Relaxed structures from a DFT study of C on Al's site in Al2O3 (R-3c)

They can include metastable forms, forms that only their symmetry keeps from distorting, and reference structures, such as a clean host or a free molecule. Many lattices were held, and may come from another functional.

A supercell with the defect (31 Al, 1 C and 48 O atoms, charge -1), relaxed in r2SCAN:
80
Lattice="-4.7539 -8.2341 0 -9.5079 0 0 -4.7539 -2.7447 -8.6536" pbc="T T T"
Al -9.598 -8.144 -8.496
Al -14.28 -8.234 -8.399
Al -11.897 -4.14 -8.402
Al -7.101 -4.097 -8.402
O -8.807 -9.652 -7.585
O -13.396 -9.595 -7.574
O -15.986 -8.399 -7.571
O -11.175 -8.31 -7.588
O -13.557 -6.807 -7.564
O -8.783 -6.768 -7.579
O -10.946 -5.503 -7.574
O -6.226 -5.488 -7.569
O -13.459 -4.399 -7.635
O -8.782 -4.229 -7.576
O -11.205 -2.615 -7.553
O -6.527 -2.557 -7.639
C -4.637 -2.381 -7.017
Al -11.924 -6.857 -6.724
Al -7.124 -6.864 -6.726
Al -9.491 -2.749 -6.724
Al -11.834 -9.637 -6.251
Al -14.263 -5.353 -6.263
Al -9.517 -5.498 -6.248
Al -16.575 -9.652 -6.133
O -14.94 -9.716 -5.387
O -12.605 -8.127 -5.408
O -7.872 -8.15 -5.429
O -15.189 -6.871 -5.422
O -10.428 -6.851 -5.395
O -12.604 -5.602 -5.399
O -7.874 -5.622 -5.407
O -10.225 -4.007 -5.406
O -8.05 -2.756 -5.41
O -10.304 -9.628 -5.307
O -5.51 -4.111 -5.26
O -12.662 -2.698 -5.246
Al -14.241 -8.212 -4.573
Al -7.127 -4.128 -4.562
Al -9.512 -8.223 -4.544
Al -11.867 -4.125 -4.535
Al -4.755 -2.753 -4.268
Al -11.881 -6.862 -4.095
Al -7.123 -6.867 -4.095
Al -9.488 -2.74 -4.073
O -6.209 -8.244 -3.254
O -8.776 -6.97 -3.256
O -8.592 -4.128 -3.252
O -10.98 -8.202 -3.197
O -13.534 -6.969 -3.247
O -11.149 -5.388 -3.227
O -6.435 -5.411 -3.203
O -3.808 -4.122 -3.221
O -11.1 -2.867 -3.183
O -6.402 -2.86 -3.245
O -4.04 -1.259 -3.237
O -8.769 -1.247 -3.237
Al -4.759 -5.48 -2.452
Al -9.498 -5.491 -2.401
Al -7.119 -1.39 -2.413
Al -2.39 -1.384 -2.408
Al -7.13 -4.113 -1.951
Al -9.503 -8.255 -1.945
Al -14.272 -8.234 -1.918
Al -11.892 -4.114 -1.913
O -12.628 -8.329 -1.056
O -7.874 -8.348 -1.113
O -10.212 -6.758 -1.09
O -5.5 -6.729 -1.097
O -8.061 -5.482 -1.091
O -10.25 -4.248 -1.057
O -5.478 -4.197 -1.103
O -7.852 -2.65 -1.128
O -3.105 -2.633 -1.071
O -10.428 -1.366 -1.072
O -5.686 -1.356 -1.062
O -12.815 -5.514 -1.049
Al -11.817 -6.876 -0.294
Al -7.173 -6.861 -0.253
Al -9.485 -2.756 -0.229
Al -4.746 -2.712 -0.239

A supercell with the defect (63 Al, 1 C and 96 O atoms, charge -1), relaxed in r2SCAN:
160
Lattice="9.5079 -5.4894 -4.3268 0 10.9788 -4.3268 9.5079 5.4894 4.3268" pbc="T T T"
O 10.214 6.817 -7.6
C 9.631 5.856 -7.024
Al 9.512 2.908 -6.257
Al 7.183 6.828 -6.25
Al 11.954 6.816 -6.127
O 11.153 0.102 -5.405
O 8.585 1.398 -5.418
O 6.388 2.634 -5.39
O 11.171 2.631 -5.406
O 6.198 5.486 -5.41
O 13.595 6.757 -5.39
O 6.399 8.35 -5.417
O 11.143 8.324 -5.433
O 13.331 9.586 -5.419
O 8.747 4.142 -5.253
O 8.708 6.846 -5.3
O 11.108 5.54 -5.247
Al 9.498 0.054 -4.587
Al 4.762 8.226 -4.575
Al 7.133 4.12 -4.544
Al 11.901 4.109 -4.539
Al 9.499 8.249 -4.536
Al 14.294 8.25 -4.548
Al 9.509 5.486 -4.258
Al 9.411 -2.647 -4.175
Al 7.129 1.385 -4.087
Al 11.882 1.373 -4.098
Al 4.753 5.489 -4.091
Al 14.282 5.493 -4.067
Al 2.379 9.58 -4.076
Al 7.129 9.607 -4.087
Al 11.89 9.6 -4.09
Al 16.672 9.63 -4.071
O 7.842 -2.818 -3.267
O 10.216 -1.273 -3.258
O 8.047 0.003 -3.25
O 12.79 -0.018 -3.25
O 3.324 8.216 -3.25
O 12.806 8.225 -3.251
O 0.814 9.33 -3.313
O 5.479 9.499 -3.251
O 10.243 9.502 -3.252
O 14.99 9.499 -3.251
O 12.616 11.084 -3.256
O 17.246 11.17 -3.317
O 12.551 -2.906 -3.247
O 5.475 1.259 -3.244
O 10.233 1.261 -3.246
O 3.1 2.845 -3.23
O 7.824 2.827 -3.182
O 12.623 2.843 -3.245
O 5.658 4.119 -3.237
O 10.451 4.12 -3.224
O 15.185 4.11 -3.246
O 3.102 5.37 -3.243
O 7.851 5.375 -3.223
O 12.67 5.369 -3.186
O 5.49 6.97 -3.249
O 10.226 6.985 -3.227
O 15.01 6.98 -3.233
O 8.04 8.274 -3.2
O 17.562 8.253 -3.244
O 3.064 11.11 -3.229
O 7.854 11.095 -3.244
O 5.663 12.347 -3.242
Al 7.124 -1.374 -2.395
Al 11.858 -1.39 -2.41
Al 4.76 2.746 -2.406
Al 14.258 2.738 -2.404
Al 9.505 2.766 -2.419
Al 11.872 6.849 -2.414
Al 2.347 6.869 -2.414
Al 7.144 6.855 -2.417
Al 16.672 6.887 -2.394
Al 4.765 10.965 -2.395
Al 9.508 10.977 -2.404
Al 14.275 10.99 -2.408
Al 4.76 -0.012 -1.938
Al 9.495 0.008 -1.928
Al 14.241 -0.009 -1.934
Al 2.367 4.115 -1.925
Al 7.137 4.122 -1.922
Al 11.877 4.12 -1.921
Al 16.62 4.134 -1.943
Al 4.752 8.219 -1.928
Al 9.51 8.22 -1.922
Al 14.265 8.231 -1.915
Al 11.888 12.338 -1.939
Al 7.139 12.355 -1.92
O 3.831 -1.365 -1.075
O 8.584 -1.352 -1.073
O 1.64 -0.093 -1.069
O 6.399 -0.104 -1.083
O 11.152 -0.124 -1.094
O 15.883 -0.112 -1.118
O 4.047 1.476 -1.089
O 8.78 1.483 -1.075
O 13.521 1.477 -1.096
O 18.26 1.512 -1.108
O 1.439 2.725 -1.056
O 10.963 2.74 -1.079
O 6.199 2.75 -1.068
O 15.706 2.754 -1.097
O 4.007 3.989 -1.068
O 8.779 4.004 -1.068
O 13.529 4.001 -1.071
O 18.28 4.044 -1.116
O 6.393 5.593 -1.072
O 11.157 5.602 -1.068
O 15.908 5.602 -1.081
O 3.831 6.848 -1.085
O 8.582 6.861 -1.068
O 13.339 6.867 -1.07
O 6.395 8.116 -1.081
O 11.158 8.122 -1.074
O 4.045 9.715 -1.08
O 8.788 9.714 -1.076
O 13.528 9.713 -1.084
O 6.225 10.974 -1.084
O 10.969 10.964 -1.097
O 8.786 12.239 -1.09
O 13.528 12.235 -1.084
O 6.413 13.837 -1.082
O 11.173 13.819 -1.135
Al 2.439 1.361 -0.292
Al 16.588 1.372 -0.252
Al 7.133 9.599 -0.252
Al 7.132 1.376 -0.241
Al 11.879 1.367 -0.25
Al 4.745 5.482 -0.244
Al 9.504 5.486 -0.242
Al 14.261 5.493 -0.245
Al 11.887 9.605 -0.242
Al 9.541 13.71 -0.23
Al 4.752 2.74 0.245
Al 9.506 2.743 0.236
Al 14.244 2.756 0.238
Al 7.118 6.854 0.23
Al 11.885 6.858 0.234
Al 9.505 10.968 0.238
O 10.427 1.361 1.068
O 15.136 1.403 1.075
O 7.853 2.636 1.082
O 12.606 2.632 1.067
O 5.463 4.215 1.082
O 10.231 4.23 1.084
O 14.983 4.236 1.081
O 8.044 5.489 1.082
O 12.798 5.486 1.09
O 5.469 6.744 1.074
O 10.235 6.746 1.082
O 7.849 8.345 1.069
O 10.428 9.586 1.081
O 7.85 10.868 1.074
O 10.236 12.396 1.068
Al 7.123 4.119 1.933
Al 11.877 4.103 1.923
Al 9.493 8.222 1.885
Al 9.495 5.49 2.407
O 8.588 4.123 3.245

A supercell with the defect (31 Al, 1 C and 48 O atoms, charge -1), relaxed in HSE06:
80
Lattice="-4.7509 -8.2288 0 -9.5018 0 0 -4.7509 -2.7429 -8.6486" pbc="T T T"
Al -9.6 -8.131 -8.498
Al -14.273 -8.229 -8.395
Al -11.895 -4.137 -8.398
Al -7.096 -4.09 -8.398
O -8.831 -9.652 -7.579
O -13.39 -9.589 -7.572
O -15.982 -8.396 -7.569
O -11.173 -8.3 -7.589
O -13.553 -6.806 -7.562
O -8.781 -6.763 -7.578
O -10.94 -5.498 -7.573
O -6.226 -5.483 -7.567
O -13.453 -4.403 -7.636
O -8.778 -4.224 -7.574
O -11.204 -2.611 -7.55
O -6.517 -2.548 -7.638
C -4.649 -2.374 -7.016
Al -7.123 -6.859 -6.726
Al -11.921 -6.849 -6.725
Al -9.487 -2.748 -6.724
Al -14.256 -5.346 -6.264
Al -11.83 -9.628 -6.249
Al -9.513 -5.495 -6.246
Al -16.563 -9.646 -6.124
O -14.929 -9.709 -5.385
O -12.6 -8.12 -5.406
O -7.87 -8.145 -5.43
O -15.183 -6.867 -5.422
O -10.424 -6.845 -5.394
O -12.597 -5.597 -5.398
O -7.872 -5.618 -5.407
O -10.22 -4.003 -5.406
O -8.046 -2.754 -5.41
O -10.3 -9.621 -5.309
O -5.508 -4.109 -5.257
O -12.656 -2.696 -5.243
Al -14.233 -8.204 -4.574
Al -7.124 -4.126 -4.563
Al -9.51 -8.218 -4.546
Al -11.861 -4.121 -4.535
Al -4.754 -2.75 -4.271
Al -11.874 -6.856 -4.095
Al -7.121 -6.863 -4.095
Al -9.483 -2.736 -4.071
O -6.207 -8.238 -3.255
O -8.773 -6.966 -3.257
O -8.588 -4.125 -3.254
O -10.975 -8.195 -3.196
O -13.528 -6.963 -3.248
O -11.143 -5.384 -3.227
O -6.434 -5.407 -3.204
O -3.806 -4.119 -3.22
O -11.093 -2.865 -3.182
O -6.4 -2.857 -3.247
O -4.04 -1.257 -3.237
O -8.765 -1.244 -3.237
Al -4.759 -5.475 -2.457
Al -9.493 -5.487 -2.403
Al -7.116 -1.389 -2.416
Al -2.39 -1.384 -2.41
Al -7.127 -4.109 -1.953
Al -14.265 -8.228 -1.918
Al -9.498 -8.25 -1.947
Al -11.887 -4.111 -1.912
O -12.623 -8.321 -1.056
O -7.87 -8.342 -1.114
O -10.204 -6.753 -1.093
O -5.5 -6.721 -1.102
O -8.058 -5.478 -1.094
O -10.246 -4.246 -1.058
O -5.476 -4.19 -1.108
O -7.849 -2.647 -1.133
O -3.105 -2.63 -1.073
O -10.424 -1.363 -1.074
O -5.685 -1.353 -1.063
O -12.81 -5.512 -1.048
Al -11.806 -6.871 -0.302
Al -7.171 -6.855 -0.256
Al -9.479 -2.755 -0.232
Al -4.744 -2.706 -0.243

A supercell with the defect (31 Al, 1 C and 48 O atoms, charge -1), relaxed in PBEsol:
80
Lattice="-4.7727 -8.2666 0 -9.5455 0 0 -4.7727 -2.7555 -8.6721" pbc="T T T"
Al -9.634 -8.182 -8.51
Al -14.339 -8.266 -8.415
Al -11.948 -4.154 -8.421
Al -7.13 -4.11 -8.421
O -13.523 -4.403 -7.652
O -6.535 -2.562 -7.656
O -8.844 -9.702 -7.599
O -13.442 -9.633 -7.592
O -16.053 -8.433 -7.59
O -11.222 -8.342 -7.608
O -13.616 -6.825 -7.581
O -8.82 -6.791 -7.598
O -10.99 -5.522 -7.594
O -6.251 -5.507 -7.589
O -8.817 -4.245 -7.595
O -11.251 -2.623 -7.574
C -4.673 -2.405 -7.018
Al -11.972 -6.88 -6.744
Al -7.155 -6.889 -6.746
Al -9.533 -2.758 -6.745
Al -11.884 -9.672 -6.266
Al -9.556 -5.518 -6.261
Al -14.323 -5.374 -6.277
Al -16.653 -9.69 -6.154
O -15.003 -9.755 -5.406
O -12.657 -8.157 -5.423
O -7.906 -8.178 -5.445
O -15.253 -6.896 -5.438
O -10.475 -6.876 -5.41
O -12.655 -5.624 -5.413
O -7.907 -5.645 -5.421
O -10.267 -4.021 -5.421
O -8.085 -2.765 -5.425
O -10.346 -9.667 -5.325
O -5.534 -4.129 -5.27
O -12.718 -2.709 -5.26
Al -9.552 -8.254 -4.56
Al -14.302 -8.244 -4.591
Al -7.159 -4.144 -4.576
Al -11.916 -4.14 -4.55
Al -4.777 -2.764 -4.28
Al -11.931 -6.888 -4.103
Al -7.155 -6.894 -4.104
Al -9.529 -2.749 -4.083
O -6.235 -8.277 -3.265
O -13.592 -6.997 -3.257
O -8.814 -6.998 -3.263
O -8.627 -4.142 -3.262
O -6.429 -2.871 -3.256
O -11.023 -8.232 -3.207
O -11.197 -5.407 -3.236
O -6.467 -5.431 -3.21
O -3.824 -4.135 -3.23
O -11.146 -2.88 -3.192
O -4.061 -1.262 -3.248
O -8.808 -1.248 -3.249
Al -4.782 -5.499 -2.463
Al -9.538 -5.512 -2.41
Al -7.149 -1.394 -2.426
Al -2.402 -1.391 -2.422
Al -7.16 -4.128 -1.953
Al -14.331 -8.265 -1.924
Al -9.542 -8.286 -1.947
Al -11.942 -4.131 -1.916
O -12.679 -8.365 -1.064
O -7.903 -8.381 -1.115
O -10.252 -6.783 -1.093
O -5.523 -6.753 -1.104
O -12.87 -5.536 -1.054
O -8.098 -5.501 -1.093
O -10.292 -4.266 -1.061
O -5.5 -4.215 -1.109
O -7.885 -2.656 -1.131
O -3.118 -2.64 -1.076
O -10.474 -1.37 -1.08
O -5.712 -1.361 -1.067
Al -11.87 -6.904 -0.299
Al -7.2 -6.884 -0.26
Al -9.526 -2.764 -0.236
Al -4.766 -2.723 -0.246
